Computed values

ZnTe, uniaxially strained by +3% along [111]
functional: hybrid DFT (HSE06)
computed band-gap energy: 2.1 eV
lab value: unstrained ZnTe (sphalerite, F-43m): band gap 2.25 eV (at Γ)

MoCoCu₂ (P4mm)
functional: MACE-MPA-0 (machine-learned potential)
atomic volume: 13 A^3/atom

BP (P6₃/mmc)
functional: DFT (r2SCAN)
D_calc: 3.371 g/cm³
average nearest-neighbor distance ⟨dNN⟩: 2.175 angstrom
a-axis length: 3.060 angstrom
lattice parameter c: 5.076 angstrom
shortest interatomic distance involving B: 2.175 angstrom
lab value: BP (cubic, F-43m): density 2.97 g/cm³

NaCl-type CsBr
functional: DFT (LDA)
ν_VRH: 0.329
longitudinal wave speed cL in a polycrystal: 2.491 km s⁻¹
isotropic aggregate VS: 1.259 km s⁻¹
elastic-constant Debye temperature TD: 119.8 K
lab value: CsBr (CsCl type, Pm-3m): longitudinal speed of sound 2.478 km/s (single crystal, 298 K, Hill average of single-crystal constants, ultrasonic pulse), transverse speed of sound 1.413 km/s (single crystal, 286 K, Hill average of single-crystal constants, ultrasonic pulse); CsBr (Pm-3m): Poisson's ratio 0.27, Debye temperature 125 K (from measurements near half the Debye temperature)

Cs2GeCl6 (Fm-3m)
functional: DFT-PBEsol
atomic volume: 30 A^3/atom
lab value: volume 29.56 Å³/atom (diffraction)

IrSn₂ (Fm-3m)
functional: DFT-PBE
D(E) averaged from about 0.2 eV below to about 0.2 eV above EF: 0.460 states/eV per atom

YGaN₂ (I-42d)
functional: PET-OMAD-S (machine-learned potential)
remark: doubtful: the cell is unstable against strain in DFT
c11: 359.6 GPa
c12: 107.2 GPa
c13: 103.3 GPa
c33: 99.35 GPa
c44: 68.55 GPa

ordered Mg₀.₅Zn₀.₅O (I4₁/amd)
functional: DFT (LDA)
computed direct gap Eg,dir: 3.137 eV
lab value: Mg0.5Zn0.5O (alloy, P63mc): band gap 4.5 eV (film)

B4 MgSe, biaxial ε∥ = -2%, (0001) plane
functional: DFT-PBEsol
remark: without LO-TO splitting
highest Γ-point phonon frequency: 303 cm^-1

InCuS₂ (P3m1)
functional: PBE0
computed direct gap Eg,dir: 2.318 eV
lab value: InCuS2 (chalcopyrite, I-42d): band gap 1.5 eV (298 K)

half-Heusler TiNiSi
functional: DFT (r2SCAN)
atomic volume: 14 A^3/atom
lab value: TiNiSi (Pnma): volume 13.19 Å³/atom (diffraction)

ordered AlAs₀.₅P₀.₅ (P-4m2), 3:3 superlattice
functional: HSE06@PBE
computed band-gap energy: 2.0 eV

zinc-blende AlAs (F-43m), +4.5% uniaxial strain along [001]
functional: DFT-PBEsol
computed direct gap Eg,dir: 1.613 eV
lab value: unstrained AlAs (zincblende, F-43m): smallest direct gap 2.95 eV (300 K)

rock-salt CaS
functional: PET-OMat-S (machine-learned potential)
atomic volume: 23 A^3/atom
lab value: volume 23.03 Å³/atom (diffraction)

ordered Zr₀.₅Hf₀.₅N (P-6m2)
functional: DFT (r2SCAN)
frequency of the lowest Γ-point optical mode (negative values denote imaginary frequencies): 151.0 cm^-1
phonon contribution to the basal-plane electrical resistivity at room temperature: 37.78 μΩ cm
phonon-limited electrical resistivity ρc at room temperature: 10.20 μΩ cm
electron-phonon coupling strength λ: 0.423
electron mean free path at room temperature: 7.813 nm

antifluorite K2Se (Fm-3m), on the lattice of K2S
functional: DFT-PBE
remark: doubtful
mh* (harmonic average over directions): 2.717 mₑ

Cu₂Al₃ (P-3m1)
functional: DFT (r2SCAN)
atomic volume: 15 A^3/atom

ordered Cs₀.₅Na₀.₅Cl (P4/mmm)
functional: DFT-PBEsol
elastic-constant Debye temperature TD: 176.8 K

Heusler TiRu₂Al
functional: DFT (r2SCAN)
atomic volume: 14 A^3/atom

IrCuAl2 (P4/mmm)
functional: PET-OMat-S (machine-learned potential)
atomic volume: 14 A^3/atom

rock-salt SrS (Fm-3m), +2.4% uniaxial strain along [111]
functional: DFT (LDA)
strain-induced change in total energy: 2.978 meV atom⁻¹
σ_uniaxial (tensile > 0): 1.736 GPa

zinc-blende ZnO, biaxial ε∥ = +1.5%, (001) plane
functional: RPBE
atomic volume: 13 A^3/atom
lab value: unstrained ZnO (P63mc): volume 11.90 Å³/atom (293 K, diffraction)

CsK₂Sb (Fm-3m), at p = 1.5 GPa
functional: DFT-PBEsol
a-axis length: 8.308 angstrom
D_calc: 3.855 g/cm³
average nearest-neighbor distance ⟨dNN⟩: 3.598 angstrom
shortest K–X distance (X in the first shell): 3.598 angstrom
longest K bond length in the first coordination shell: 3.598 angstrom
volumetric strain: -8.367 %
lab value: CsK2Sb (DO3 type, cubic, Fm-3m) at ambient pressure: a = 8.61 Å

O3-NaRhO₂ (R-3m), biaxial ε∥ = -4.5%, (0001) plane
functional: DFT-PBEsol
remark: doubtful
mh* (harmonic average over directions): 2.796 mₑ